{"formula": "BN", "sg": "P-6m2, hexagonal", "case": "two-dimensional crystal, 4 monolayers", "xc": "LDA", "remark": "doubtful", "IP [eV]": 6.2}
{"formula": "Hf3Zr3C2N4", "sg": "Pm, monoclinic", "xc": "revTPSS", "average DOS within approximately ±0.4 eV of the Fermi level [states/eV per atom]": 0.269}
{"formula": "HfZrSi2O8", "sg": "I-4, tetragonal", "case": "neutral Si-site vacancy (site 2 of 2), 24-atom host supercell, chemical potentials taken from the elemental phases", "xc": "PBEsol", "E_form [eV]": 14.3}
{"formula": "RbF", "sg": "Fm-3m, cubic", "xc": "PBE+D3(BJ)", "average volume per atom [A^3/atom]": 23, "expt.": "volume = 22.43 Å³/atom (diffraction)"}
{"formula": "PdNi5", "sg": "C2/m", "xc": "PBE", "lattice parameter a [Å]": 13.14, "b [Å]": 2.580, "unit-cell parameter c [Å]": 4.396, "mass density [g/cc]": 9.428, "mean nearest-neighbour distance [Å]": 2.486, "∠(a, c) of the conventional cell [degrees]": 109.1}
{"formula": "LuBi2O4Cl", "sg": "P4/mmm", "case": "Ti substituting for Bi, 25% Ti", "xc": "PBE", "lattice parameter a [Å]": 3.815, "unit-cell parameter c [Å]": 8.911, "average distance from the impurity site to the 4 nearest atoms [Å]": 1.947, "atomic volume change ΔΩ/Ω0 [%]": -3.320}
{"formula": "Hf3ZrO8", "sg": "Pmm2, orthorhombic", "case": "neutral O-site vacancy (site 6 of 6), supercell size: 24 atoms", "xc": "PBE", "max. displacement of host atoms [Å]": 0.138}
{"formula": "HfZr2N3", "sg": "I4/mmm, tetragonal", "case": "(110) surface plane, slab thickness = 9.1 Å", "xc": "PBE", "average DOS within approximately ±0.2 eV of the Fermi level [states/eV per atom]": 0.360}
{"formula": "MgP2O6", "sg": "C2/m, monoclinic", "xc": "r2SCAN", "average electron effective mass [m₀]": 0.47}
{"formula": "dhcp Al", "sg": "P63/mmc", "case": "(0001) surface, 7.1 Å film", "xc": "PET-OMAD-S (machine-learned potential)", "surface energy γ [J/m2]": 1.0, "expt.": "Al (fcc, Fm-3m): mean surface energy = 1.1 J/m²"}
{"formula": "tetragonal PbO", "case": "two-dimensional crystal, 2 monolayers", "xc": "PBE0@PBE", "theoretical lowest direct bandgap [eV]": 3.906, "expt.": "bulk PbO (P4/nmm): smallest direct gap = 2.84 eV (300 K, optical absorption)"}
{"formula": "Sr2ZrTiO6", "sg": "I4/m", "case": "N substituting for O (6-fold site), 16.7% N", "xc": "LDA", "net magnetic moment of the simulation cell (spin only) [μ_B]": 1, "largest local magnetic moment (spin contribution) [μ_B]": 0.255}